Q: What does r2SCAN meta-GGA give for Ag2In2PF (P4mm) (at p = 10 GPa)?
A: The average volume per atom is 17.3 Å3/atom.

Q: What does DFT (PBE) give for LiPt (P-6m2) (remark: doubtful)?
A: The unit-cell edge length c is 4.213 Å.
Experiment gives LiPt (P-6m2) a = 2.728, c = 4.226 Å (diffraction).

Q: What does GFN1-xTB (tight binding) give for In5PAs4 (I-4m2) (+1.5% biaxial strain in the (001) plane)?
A: The E_strain is 1.901 meV atom⁻¹ and the ⟨σ∥⟩ (tension positive) is 0.739 GPa.

Q: What does DFT (PBEsol) give for LiPb (Pmmn)?
A: The electronic density of states near the Fermi level (within about 0.4 eV) is 0.371 states/eV per atom.

Task: estimate the DFT (PBEsol) result for CdCoO2 (P-4m2) (remark: doubtful).
Answer: electronic density of states near the Fermi level (within about 0.4 eV) 0.500 states/eV per atom

Task: estimate the r2SCAN meta-GGA result for NiAs-type TiSb.
Answer: average volume per atom 22.0 Å3/atom
In experiments on it, the volume is 22.91 Å³/atom (diffraction).

Task: estimate the HSE06@PBE result for Cs4SnGeBr12 (R-3m) ([1-100]–[0001] shear strain: +3.38%).
Answer: calculated direct gap Eg,dir 1.994 eV

Task: estimate the DFT (PBE) result for RuCuAl4 (P4/nmm) (-2% isotropic strain within the (001) plane).
Answer: average volume per atom 16.3 Å3/atom